Calculated properties

We ran PBE on Cu2 K2 Se4 Ti1 in Cm and found that its average volume per atom is 26.8 Å³/atom. When Lu1 Rb1 Te2 in P6₃/mmc is calculated with r²SCAN, the average volume per atom is 36.6 Å³/atom. We ran PBE on Au1 Lu1 Pt1 in F4̄3m and found that its average volume per atom is 22.8 Å³/atom. When K2 O12 Sr2 W3 in C2 is calculated with r²SCAN, the average volume per atom is 18.0 Å³/atom. We ran r²SCAN on YBeO2F in Cmcm and found that its average volume per atom is 11.6 Å³/atom. We ran r²SCAN on O7 V3 in C2 and found that its average volume per atom is 29.3 Å³/atom. We ran r²SCAN on arsenopyrite-type FeAsSe (no spin) and found that its average volume per atom is 15.7 Å³/atom. We ran r2SCANh on B1 Be1 Li1 O3 in P1 and found that its average volume per atom is 7.8 Å³/atom. Experimentally, B1 Be1 Li1 O3 (P-1) has a volume of 8.54 Å³/atom (293 K, diffraction). We ran r²SCAN on As3 Ce1 Ni5 in Cmcm and found that its average volume per atom is 14.6 Å³/atom. When Co1 F6 Li1 Ni1 in P4₂nm is calculated with r²SCAN, the average volume per atom is 10.5 Å³/atom. When Li1 N2 P1 in I4̄2d is calculated with PBE, the average volume per atom is 9.5 Å³/atom. Experiment gives it a volume of 9.31 Å³/atom (diffraction). We ran r²SCAN on Hf3 N8 P2 Zn1 in R3̄m and found that its average volume per atom is 10.8 Å³/atom. We ran r2SCAN+U on Mn3 Na1 O6 in C2/m and found that its average volume per atom is 12.4 Å³/atom. When Mn2 O6 Ru1 in P4₂/mnm is calculated with r2SCAN+U, the average volume per atom is 9.8 Å³/atom. When Sb2 Sr1 Zn1 in Pnma is calculated with PBE, the average volume per atom is 28.5 Å³/atom. Measurements on it find a volume of 28.08 Å³/atom (diffraction). When ScPt4Cd in F-43m is calculated with r²SCAN, the average volume per atom is 17.4 Å³/atom. We ran r²SCAN on Ba3 In2 Sn2 in Pmma and found that its average volume per atom is 38.5 Å³/atom. When Ba2 Bi6 Mg1 in Fm3̄m is calculated with r2SCAN+rVV10, the average volume per atom is 33.7 Å³/atom. When Ni1 Zr3 in Pm3̄n is calculated with r²SCAN, the average volume per atom is 19.5 Å³/atom. When Ag1 C4 Cl2 Cs1 in P2₁/m is calculated with r2SCAN+rVV10, the average volume per atom is 18.5 Å³/atom. When K4Li2Y3H10 in I4mm is calculated with PBE, the average volume per atom is 18.7 Å³/atom. When Br5 Cs2 Nb1 O1 in I4mm is calculated with r2SCANh, the average volume per atom is 35.0 Å³/atom. We ran r²SCAN on HfNbC2 in R-3m and found that its average volume per atom is 11.8 Å³/atom. We ran r2SCAN+rVV10 on K2 Mo3 Te6 W3 in Pm (no spin) and found that its average volume per atom is 39.4 Å³/atom.